Simulation summary

| Formula | Space group | System | Theory | Remark | Result | experiment |
|---|---|---|---|---|---|---|
| Ti2AuC | R3m | - | r2SCAN+SOC | - | volume 14 A^3/atom | - |
| TiAg2Al3 | Pm | on the lattice of TiCu2Al3 | r²SCAN | - | mean NN distance 2.577 Å; first-shell ⟨d⟩ at the Ag site 2.688 Å | - |
| hexagonal ScTi | P-6m2, #187 | 1 + 1 superlattice | LDA | - | D(E) averaged from about 0.4 eV below to about 0.4 eV above E_F 1.382 states/eV per atom | - |
| orthorhombic Cs2SeF2Br2Cl2 | Fmmm, #69 | - | PET-MAD-S 1.6 (machine-learned potential) | - | Γ-point frequency of the computational cell's topmost phonon branch 433.7 1/cm | - |
| orthorhombic RhP | Pnma, #62 | on the lattice of CoP | r²SCAN | - | D(E) averaged from about 0.2 eV below to about 0.2 eV above E_F 0.276 states/eV per atom | - |
| Ta | Im-3m | +4.5% shear strain between [110] and [001] | LAK | - | D(E) averaged from about 0.2 eV below to about 0.2 eV above E_F 1.302 states/eV per atom; average electron speed at the Fermi level 5.668 10⁵ m/s; ħω_p (directional average) 8.082 eV; bulk resistivity × MFP, directional mean 4.784 10⁻¹⁶ Ω m²; shear stress 3.765 GPa | unstrained Ta (Im-3m): plasma energy = 7.2 eV (295 K, Drude fit) |
| Ti3Cu3SiGe2 | P-62m | - | PET-OMat-S (machine-learned potential) | - | lowest zone-center optical phonon frequency (negative if imaginary) 117.6 1/cm | - |
| trigonal PtAu | P-3m1, #164 | - | r²SCAN | - | volume 16 A^3/atom | - |
| tetragonal Pt8Pd2ZnHg | I4/mmm, #139 | on the lattice of Pt8Ni2ZnHg | PBEsol+DMFT | - | largest long-lived d-shell local moment in the paramagnetic state 0.109 μB; largest instantaneous d-electron local moment 0.782 μB; quasiparticle mass enhancement 1/Z 1.039 | - |
| tetragonal HfZr2Cu | P4/mmm, #123 | - | r²SCAN | - | lattice parameter along the a axis 3.167 Å; cell parameter along the c axis 7.968 Å; ρ 8.818 g/cm^3; mean NN distance 2.929 Å; mean separation ⟨d⟩ between zirconium and its 13 closest neighbors 3.095 Å | - |
| orthorhombic Na4KI5 | Immm, #71 | - | r²SCAN | - | volume 36 A^3/atom | - |
| Mg3SnO | Pm-3m | - | LDA | without LO-TO splitting | top zone-centre optical mode 335 1/cm | - |
| rhombohedral SrTiO3 | R-3, #148 | - | PBEsol | - | volume 13 A^3/atom | SrTiO3 (Pm-3m): volume = 11.91 Å³/atom (diffraction) |
| orthorhombic B5N4Sb | Imm2, #44 | on the lattice of B5N4As | r2SCAN+rVV10 | - | computed VBM–CBM gap 0.0 eV | - |
| cubic Mg2Ag6B | Fm-3m, #225 | - | PET-MAD-S 1.6 (machine-learned potential) | - | polycrystalline P-wave velocity 3.559 km s⁻¹; S-wave velocity of the polycrystalline material 1.130 km s⁻¹; Debye characteristic temperature from elastic data 149.8 K | - |
| orthorhombic Cs2PdClBr3 | Amm2, #38 | - | BLYP | - | heat of formation -1.5 eV per atom | - |